Simulation summary

When SiC (F-43m) is measured, the highest zone-centre phonon is 797.5 cm⁻¹ (3C (zinc blende), 292 K, FTIR reflectance). With LDA, we obtain for 3C-SiC in F4̄3m, cubic (remark: without LO-TO splitting) a highest phonon wavenumber at q = 0 (without LO–TO splitting) of 798 1/cm.

Calculations on cubic HfAg₃C in Pm3̄m, cubic with PBEsol (remark: without LO-TO splitting) yield a highest phonon wavenumber at q = 0 (without LO–TO splitting) of 475 1/cm.

With rVV10, we obtain for trigonal Ge₂Ga₂O₅ in P3̄m1, trigonal (remark: without LO-TO splitting) a highest phonon wavenumber at q = 0 (without LO–TO splitting) of 472 1/cm.

Calculations on orthorhombic Re₂MoO₉ in Cmmm, orthorhombic with PW91 (remark: without LO-TO splitting) yield a highest phonon wavenumber at q = 0 (without LO–TO splitting) of 816 1/cm.

With PET-OMAD-S (machine-learned potential), we obtain for rhombohedral Sr₂BN₂Cl in R3̄m, rhombohedral (remark: without LO-TO splitting) a highest phonon wavenumber at q = 0 (without LO–TO splitting) of 1728 1/cm.

With LDA, we obtain for InTe in P-6m2 (remark: without LO-TO splitting) a highest phonon wavenumber at q = 0 (without LO–TO splitting) of 214 1/cm.

As measured, unstrained MgO (rocksalt, Fm-3m) has a highest zone-centre phonon of 396.5 cm⁻¹ (single crystal, 295 K, infrared reflectance). With PBEsol, we obtain for B4 MgO ((112̄0)-plane biaxial strain: +3%) (remark: without LO-TO splitting) a highest phonon wavenumber at q = 0 (without LO–TO splitting) of 514 1/cm.

Calculations on hexagonal B₂NP in P6̄m2, hexagonal with LDA (remark: without LO-TO splitting) yield a highest phonon wavenumber at q = 0 (without LO–TO splitting) of 1378 1/cm.

With PBEsol, we obtain for tetragonal Cs₂PdI₆ in I4/mmm, tetragonal ((001)-plane biaxial strain: +0.5%) (remark: without LO-TO splitting) a highest phonon wavenumber at q = 0 (without LO–TO splitting) of 210 1/cm.

With PBEsol, we obtain for cubic RePtSb in F4̄3m, cubic (remark: without LO-TO splitting) a highest phonon wavenumber at q = 0 (without LO–TO splitting) of 159 1/cm.

With PET-OMAD-S+D3(BJ) (machine-learned potential), we obtain for trigonal In₄TeSeS₂ in P3m1, trigonal (remark: without LO-TO splitting) a highest phonon wavenumber at q = 0 (without LO–TO splitting) of 270 1/cm.

Calculations on cubic Ru₃Rh in Pm3̄m, cubic with PET-MAD-S 1.6 (machine-learned potential) (remark: without LO-TO splitting) yield a highest phonon wavenumber at q = 0 (without LO–TO splitting) of 173 1/cm.